Al2CrNb3C2 (space group No. 156) by GGA-PBEsol → volume 13.5 Å³ per atom
ZnIr3Re2 (space group No. 123) by GGA-PBEsol → formation energy -0.22 eV per atom
MnNiBa6 (space group No. 163) by r²SCAN (remark: not the ground state) → density 3.794 g/cm³, mean distance to the nearest neighbour 3.139 Å, lattice constant a 7.971 Å, lattice constant c 14.91 Å, mean distance from the Mn site to its 6 nearest neighbours 3.411 Å
Pt3Mo (space group No. 59) by MS-B86bl → formation energy -0.33 eV per atom
Li2TeCl6 (space group No. 162), +1.5% uniaxial deformation along [1-100] by HSE06+D3 → volume 24.2 Å³ per atom
MnCoTiSi2 (space group I-4m2) by GGA-PBEsol → bulk modulus 180 GPa
Cd5PbSe4Te2 (space group No. 156) by LDA (remark: doubtful: the gap is so narrow that the bands may be inverted) → hole mass (harmonic mean over directions) 0.265 m_e
MnSc2TeO8 (space group No. 65), non-spin-polarized by r²SCAN → volume 11.2 Å³ per atom
Al4AgCo3 (space group No. 156), fixed Co3CuAl4 cell by r2SCAN+rVV10 → mean distance to the nearest neighbour 2.490 Å, mean distance from the Ag site to its 12 nearest neighbours 2.697 Å
C4Cl3CoO4Si (space group No. 146), -0.75% uniaxial deformation along [11-20] by r2SCAN+D3(BJ) → electron effective mass 6.57 electron masses
HgCu2GeSe2Te2 (space group No. 38) by PET-MAD-S 1.6 (machine-learned potential) → volume 26.0 Å³ per atom
Fe3Ge (space group Fm-3m), +1% uniaxial strain along [111] by MS2 → volume 11.6 Å³ per atom; vs measured: unstrained Fe3Ge (P63/mmc): volume 12.21 Å³/atom (diffraction)
Zr2B3 (space group Cmcm) by PET-MAD-S 1.6 (machine-learned potential) → shear modulus (Hill average) 169.7 GPa, Young's modulus (Hill average) 383.8 GPa, Poisson's ratio (Hill average) 0.130, longitudinal speed of sound in a polycrystal 8.042 km/s, transverse speed of sound in a polycrystal 5.243 km/s, elastic Debye temperature 756.9 K
Hg2Al3GaTe8 (space group C2) by GGA-PBEsol → hole mass (harmonic mean over directions) 0.225 m_e
GaCo2BaAs (space group No. 67), FM by N12 → magnetic moment 0.02 μB per atom
Cu3Ni2Co2 (space group No. 44) by EAM (force field) → bulk modulus 155 GPa
MgRb2GeS4 (space group No. 121) by GGA-PBEsol → elastic constant C13 9.17 GPa, elastic constant C33 92.49 GPa, elastic constant C44 10.45 GPa, Poisson's ratio (Hill average) 0.275, longitudinal speed of sound in a polycrystal 3.726 km/s, transverse speed of sound in a polycrystal 2.077 km/s
LuOs2Ge2 (space group I4/mmm) by MACE-MPA-0 (machine-learned potential) → formation energy -0.35 eV per atom
BaRbCl3 (space group No. 127) by HSE06 → volume 39.3 Å³ per atom
C6H11NSe5 (space group P1), at 4 GPa by r2SCAN+D3(BJ)-ATM → electron effective mass 1.12 electron masses
In7P2As3Sb2 (space group No. 160) by PET-OMat-S (machine-learned potential) → lowest optical phonon at the zone centre (negative if imaginary) 21.55 cm⁻¹
Zn3N2 (space group No. 69), -2.4% uniaxial deformation along [001] by r²SCAN → density of states within about 0.2 eV of the Fermi level 0.052 states/eV per atom, energy relative to the unstrained cell 6.232 meV/atom, uniaxial stress, positive in tension -7.593 GPa
Ni4Fe3V2 (space group No. 12) by r²SCAN (remark: doubtful) → density of states within about 0.2 eV of the Fermi level 0.729 states/eV per atom, spin polarisation near the Fermi level -31.28 %, largest spin moment on one atom 2.644 μB
ZnCa4O5 (space group No. 79) by N12-SX → theoretical smallest direct gap 5.032 eV
InFe2Ti2 (space group No. 127) by GGA-PBEsol (remark: doubtful) → refractive index at 589 nm 3.240, refractive index at 193 nm 1.318, extinction coefficient at 193 nm 2.155
Mn3BeTe4 (space group No. 115), +2.25% uniaxial deformation along [110] by r²SCAN → lattice constant a 4.342 Å, lattice constant c 12.48 Å, density 4.831 g/cm³, mean distance to the nearest neighbour 2.649 Å, shortest distance from Mn to its first shell of neighbours 2.715 Å, longest distance from Mn to its first shell of neighbours 2.733 Å
CuSc3O (space group No. 63), at a pressure of 3 GPa by GGA-PBEsol → volume 15.2 Å³ per atom
Ni3Co4Ag (space group No. 156), ε_biax = -2.25% in the (0001) plane, all other strains zero by GGA-PBEsol → mean distance to the nearest neighbour 2.422 Å, shortest distance from Ag to its first shell of neighbours 2.464 Å, longest distance from Ag to its first shell of neighbours 2.703 Å
HfCs2F4I2 (space group No. 139) by r²SCAN (remark: doubtful) → electron effective mass 2.72 electron masses
AgPS2 (space group No. 99) by MACE-MPA-0 (machine-learned potential) (remark: without LO-TO splitting) → highest zone-center phonon 463 cm⁻¹
ReMo3SSe7 (space group Pm) by rev-vdW-DF2 → volume 20.1 Å³ per atom
MnN2O2 (space group No. 164) by GGA-PBEsol → theoretical band gap 0.83 eV